{"formula": "Zr2RuPt3Si4", "sg": "P-4m2, no. 115", "case": "at 20 GPa", "xc": "PET-OMAD-S (machine-learned potential)", "volume [Å³/atom]": 14}
{"formula": "AuZn", "sg": "P2_1/m, no. 11", "xc": "DFT-HSE06", "volume [Å³/atom]": 16, "lab value": "AuZn (Pm-3m): volume 15.58 Å³/atom (diffraction)"}
{"formula": "Tl2GeSe3", "sg": "P-1, no. 2", "case": "biaxially strained by +0.75% in the (001) plane", "xc": "PET-MAD-S 1.6 (machine-learned potential)", "volume [Å³/atom]": 31}
{"formula": "Fe7Al2", "sg": "P-3m1", "xc": "DFT-PBEsol", "volume [Å³/atom]": 11}
{"formula": "Hf2RhCu3", "sg": "P4mm", "xc": "DFT-PBEsol", "volume [Å³/atom]": 15}
{"formula": "TiV2W", "sg": "Immm, no. 71", "case": "biaxially strained by -2% in the (100) plane", "xc": "DFT-r2SCAN", "volume [Å³/atom]": 14}
{"formula": "Fe4CoPd2Ni", "sg": "I4/mmm, no. 139", "case": "biaxially strained by +2.4% in the (001) plane", "xc": "DFT-PBEsol", "volume [Å³/atom]": 12}
{"formula": "In3Ag2Co2Sb3", "sg": "P3m1", "case": "-2.4% uniaxial strain along [1-100]", "xc": "DFT-HSE06", "volume [Å³/atom]": 21}
{"formula": "HfMoNb", "sg": "I4mm, no. 107", "xc": "PET-OMAD-S (machine-learned potential)", "volume [Å³/atom]": 18}
{"formula": "Co2PtAl4", "sg": "Imm2, no. 44", "xc": "DFT-HSE06", "volume [Å³/atom]": 13}
{"formula": "Ca2OF2", "sg": "P-3m1, no. 164", "xc": "DFT-PBEsol", "volume [Å³/atom]": 13}
{"formula": "La4Zn2Ga", "sg": "R-3m, no. 166", "xc": "DFT-PBEsol", "volume [Å³/atom]": 27}
{"formula": "zavaritskite (BiOF)", "xc": "DFT-r2SCAN", "volume [Å³/atom]": 15, "lab value": "volume 14.66 Å³/atom (diffraction)"}
{"formula": "SnGe2C2", "sg": "Imm2, no. 44", "xc": "DFT-PBEsol", "volume [Å³/atom]": 16}
{"formula": "CaMgCo4", "sg": "F-43m, no. 216", "xc": "DFT-PBEsol", "volume [Å³/atom]": 14}
{"formula": "Ba2GdMoO6", "sg": "P-1, no. 2", "xc": "PBE+U", "volume [Å³/atom]": 16}
{"formula": "ilmenite-type LiNbO3", "sg": "R-3, no. 148", "case": "+2.25% [1-100] uniaxial strain", "xc": "DFT-r2SCAN", "volume [Å³/atom]": 11, "lab value": "unstrained LiNbO3 (R-3): volume 11.26 Å³/atom (diffraction)"}
{"formula": "wurtzite MgSe", "xc": "DFT-HSE06", "volume [Å³/atom]": 26}
{"formula": "Lu2OS2", "sg": "P2_1/c, no. 14", "case": "at 10 GPa", "xc": "PET-MAD-S 1.6 (machine-learned potential)", "volume [Å³/atom]": 17}
{"formula": "TiPtGe", "sg": "P4/nmm, no. 129", "case": "biaxially strained by +0.75% in the (001) plane", "xc": "rMS-RPBEl", "volume [Å³/atom]": 19}
{"formula": "PtAgBr6", "sg": "C2/m, no. 12", "xc": "r²SCAN+D3(BJ)", "volume [Å³/atom]": 29}
{"formula": "Nb8Pb", "sg": "I4/mmm, no. 139", "xc": "GFN1-xTB (tight binding)", "volume [Å³/atom]": 19}
{"formula": "V3W3Sb2", "sg": "R32, no. 155", "xc": "SevenNet-l3i5 (machine-learned potential)", "volume [Å³/atom]": 16}
{"formula": "CoTiN2", "sg": "P3m1", "xc": "DFT-r2SCAN", "volume [Å³/atom]": 10}